First-principles data

When Ga2SeS (P-6m2) (-1% biaxial strain in the (0001) plane) is calculated with PET-OMat-S+D3(BJ) (machine-learned potential), the volume is 22.6 Å³/atom.
When a two-dimensional structure of zirconium diselenide (εxx = +2.4%, other strain components zero, x ∥ shortest lattice vector) is calculated with MACE-MPA-0 (machine-learned potential), the lowest optical phonon at the zone centre (negative if imaginary) is 110.7 cm⁻¹.
We ran r2SCAN+D3(BJ) on W2Mo2S7Se (#6) (ε_biax = -0.8% in the (001) plane) and found that its hole mass (harmonic mean over directions) is 0.766 m_e, its energy relative to the unstrained cell is 2.298 meV/atom and its mean in-plane stress, positive in tension is -2.400 GPa.
We ran PBEsol on SnS2 (I-42d) (remark: without LO-TO splitting) and found that its highest zone-center phonon is 347 cm-1. In the lab, SnS2 (P-3m1) shows a highest zone-centre phonon of 339 cm⁻¹ (single crystal, room-temperature far-infrared reflectivity).